Computed values

Crystal & Space group & Case & Functional & Remark & Mean atomic volume [Å3/atom] & expt. \\
\hline
La2AlLuO6 & Pm & -1% uniaxial strain along [001] & GGA-PBEsol & - & 16.2 & - \\
TaCo & #166 & - & HISS & doubtful: it relaxed to a cell whose proportions differ from the given one's by over 8% & 15.6 & - \\
Nb2O5 & #12 & - & HSE & doubtful: a label or description may not fit the structure that was computed & 17.6 & Nb2O5 (C2/c): volume = 11.91 Å³/atom (diffraction) \\
C10H6Cl2N2S2 & #2 & at p = 4 GPa & r²SCAN+D3(BJ)-ATM & - & 10.4 & C10H6Cl2N2S2 (P-1) at ambient pressure: volume = 12.72 Å³/atom (153 K, diffraction) \\
CaMoS4 & I41/a & - & GGA-PBEsol & - & 23.1 & - \\
HgInGa4Se8 & P-42m & - & PET-OMAD-S (machine-learned potential) & - & 25.4 & - \\
CaZrSO6 & #149 & - & r²SCAN & - & 12.1 & - \\
Ti4NbCu3 & #123 & - & r²SCAN & - & 15.2 & - \\